Computed values

BeO (F-43m), -3% biaxial strain in the (001) plane | PET-OMat-S (machine-learned potential) | Tr(κL)/3 at 300 K: 417.3 W/(m K) | κL perpendicular to c at 300 K: 418.1 W/(m K) | c-axis phonon thermal conductivity κph at T = 300 K: 415.5 W/(m K) | average κL at 300 K (isotopically pure): 427.3 W/(m K) [measured: unstrained BeO (P63mc): thermal conductivity 250 W/(m K) (substrate), thermal conductivity 2.2 W/(cm K), or 220 W/(m K) (ceramic, 99.5% BeO); unstrained BeO (bromellite, P63mc): thermal conductivity 370 W/(m K) (in the basal plane)]
Be2Zn3S5 (R3m, #160) | DFT (r2SCAN) (remark: doubtful) | Tr(κL)/3 at 300 K: 19.63 W/(m K) | c-axis phonon thermal conductivity κph at T = 300 K: 13.90 W/(m K)
KYS2 (P63/mmc) | PET-OMat-S (machine-learned potential) | Tr(κL)/3 at 300 K: 4.240 W/(m K) | κL perpendicular to c at 300 K: 5.369 W/(m K) | c-axis phonon thermal conductivity κph at T = 300 K: 1.982 W/(m K) | average κL at 300 K (isotopically pure): 4.264 W/(m K)
rutile MgF2 (P42/mnm), +1.5% shear strain between [001] and [110] | PET-MAD-S 1.6 (machine-learned potential) | Tr(κL)/3 at 300 K: 21.92 W/(m K) | κL perpendicular to c at 300 K: 18.17 W/(m K) | c-axis phonon thermal conductivity κph at T = 300 K: 29.43 W/(m K) | average κL at 300 K (isotopically pure): 22.27 W/(m K) [measured: unstrained MgF2 (P42/mnm): thermal conductivity 0.151 W/(cm K) (293 K), thermal conductivity 21 W/(m K) (single crystal, in the basal plane), thermal conductivity 0.21 W/(cm K) (single crystal, along c, at 273 or 293 K)]
LiBeAs (P4/nmm, #129) | PET-OMat-S (machine-learned potential) | Tr(κL)/3 at 300 K: 7.932 W/(m K) | κL perpendicular to c at 300 K: 9.751 W/(m K) | c-axis phonon thermal conductivity κph at T = 300 K: 4.292 W/(m K) | average κL at 300 K (isotopically pure): 7.946 W/(m K)
strontium orthoplumbate (Pbam, #55) | PET-MAD-S 1.6+D3(BJ) (machine-learned potential) | Tr(κL)/3 at 300 K: 7.011 W/(m K) | average κL at 300 K (isotopically pure): 7.027 W/(m K)
beryllium telluride (P4_2/mnm, #136) | PET-OMat-S (machine-learned potential) | Tr(κL)/3 at 300 K: 24.00 W/(m K) | κL perpendicular to c at 300 K: 18.69 W/(m K) | c-axis phonon thermal conductivity κph at T = 300 K: 34.64 W/(m K) | average κL at 300 K (isotopically pure): 28.58 W/(m K)
wurtzite-derived Mg2PN3, under biaxial strain of -1% in the (100) plane | PET-OMat-S (machine-learned potential) | Tr(κL)/3 at 300 K: 22.94 W/(m K) | average κL at 300 K (isotopically pure): 23.51 W/(m K)
ordered NaMgSb0.5P0.5 (P4/nmm, #129), m/n superlattice, m = 2, n = 2 | DFT (r2SCAN) | Tr(κL)/3 at 300 K: 1.485 W/(m K) | κL perpendicular to c at 300 K: 1.868 W/(m K) | c-axis phonon thermal conductivity κph at T = 300 K: 0.719 W/(m K) | average κL at 300 K (isotopically pure): 1.528 W/(m K)
GeSi5 (P3m1, #156) | PET-MAD-S 1.6 (machine-learned potential) | Tr(κL)/3 at 300 K: 70.22 W/(m K) | κL perpendicular to c at 300 K: 80.58 W/(m K) | c-axis phonon thermal conductivity κph at T = 300 K: 49.52 W/(m K) | average κL at 300 K (isotopically pure): 79.47 W/(m K)
CdHgS2 (I-42d) | DFT (r2SCAN) (remark: doubtful: two programs disagree under PBEsol) | Tr(κL)/3 at 300 K: 1.101 W/(m K) | κL perpendicular to c at 300 K: 1.061 W/(m K) | average κL at 300 K (isotopically pure): 1.107 W/(m K)
Ga3PAs2 (P3m1, #156) | PET-OMAD-S (machine-learned potential) | Tr(κL)/3 at 300 K: 26.87 W/(m K) | κL perpendicular to c at 300 K: 28.09 W/(m K) | c-axis phonon thermal conductivity κph at T = 300 K: 24.44 W/(m K) | average κL at 300 K (isotopically pure): 27.36 W/(m K)
zinc-blende ZnSe (F-43m), +3% uniaxial strain along [111] | DFT (r2SCAN) | Tr(κL)/3 at 300 K: 15.50 W/(m K) | c-axis phonon thermal conductivity κph at T = 300 K: 15.17 W/(m K) | average κL at 300 K (isotopically pure): 16.44 W/(m K) [measured: unstrained ZnSe (F-43m): thermal conductivity 0.19 W/(cm K) (298 K); unstrained ZnSe (cubic, F-43m): thermal conductivity 18 W/(m K) (single crystal)]
NaScSe2 (P-3m1, #164) | PET-OMat-S (machine-learned potential) | Tr(κL)/3 at 300 K: 3.580 W/(m K) | κL perpendicular to c at 300 K: 4.574 W/(m K) | c-axis phonon thermal conductivity κph at T = 300 K: 1.593 W/(m K) | average κL at 300 K (isotopically pure): 3.636 W/(m K)
Ca3CdF8 (Pm-3m, #221) | PET-OMAD-S (machine-learned potential) | Tr(κL)/3 at 300 K: 4.212 W/(m K) | average κL at 300 K (isotopically pure): 4.225 W/(m K)
ordered In0.5Al0.5P0.5As0.5 (P3m1, #156), P = 3 GPa | PET-MAD-S 1.6 (machine-learned potential) | Tr(κL)/3 at 300 K: 33.76 W/(m K) | κL perpendicular to c at 300 K: 36.43 W/(m K) | c-axis phonon thermal conductivity κph at T = 300 K: 28.42 W/(m K) | average κL at 300 K (isotopically pure): 33.85 W/(m K)
zinc telluride (F-43m, #216), under biaxial strain of -1.5% in the (001) plane | PET-MAD-S 1.6 (machine-learned potential) | Tr(κL)/3 at 300 K: 32.02 W/(m K) | κL perpendicular to c at 300 K: 31.75 W/(m K) | c-axis phonon thermal conductivity κph at T = 300 K: 32.58 W/(m K) | average κL at 300 K (isotopically pure): 33.80 W/(m K) [measured: unstrained ZnTe (F-43m): thermal conductivity 18 W/(m K) (300 K), thermal conductivity 0.18 W/(cm K) (300 K, lattice part)]
ordered MgSe0.5S0.5 (P4/mmm, #123), m/n superlattice, m = 1, n = 1 | DFT (r2SCAN) | Tr(κL)/3 at 300 K: 7.362 W/(m K) | κL perpendicular to c at 300 K: 7.716 W/(m K) | c-axis phonon thermal conductivity κph at T = 300 K: 6.655 W/(m K) | average κL at 300 K (isotopically pure): 7.537 W/(m K)
tetragonal hafnium oxide | PET-OMAD-S (machine-learned potential) | Tr(κL)/3 at 300 K: 4.063 W/(m K) | κL perpendicular to c at 300 K: 4.221 W/(m K) | c-axis phonon thermal conductivity κph at T = 300 K: 3.745 W/(m K) | average κL at 300 K (isotopically pure): 4.066 W/(m K) [measured: HfO2 (monoclinic, P21/c): thermal conductivity 1.14 W/(m K); HfO2 (phase not stated): thermal conductivity 1.14 W/(m K) (298 to 698 K), thermal conductivity 1.7 W/(m K) (typical insulator ceramic)]
ordered AgGa0.5Al0.5O2 (Pnnm, #58) | DFT (r2SCAN) (remark: doubtful) | Tr(κL)/3 at 300 K: 22.00 W/(m K) | average κL at 300 K (isotopically pure): 22.34 W/(m K)
LiHfPtGa (F-43m, #216) | DFT (r2SCAN) | Tr(κL)/3 at 300 K: 12.39 W/(m K) | average κL at 300 K (isotopically pure): 12.70 W/(m K)
BaMgTe2 (Pnma, #62) | DFT (r2SCAN) | Tr(κL)/3 at 300 K: 1.329 W/(m K) | average κL at 300 K (isotopically pure): 1.355 W/(m K)
rock-salt MgSe (Fm-3m), at 3 GPa | DFT-PBEsol | Tr(κL)/3 at 300 K: 15.99 W/(m K) | average κL at 300 K (isotopically pure): 16.65 W/(m K)
ordered AlAs0.8Sb0.2 (I-4m2, #119), ε_[001] = +0.5%, uniaxial | PET-OMat-S+D3(BJ) (machine-learned potential) | Tr(κL)/3 at 300 K: 32.42 W/(m K) | κL perpendicular to c at 300 K: 38.62 W/(m K) | average κL at 300 K (isotopically pure): 32.62 W/(m K)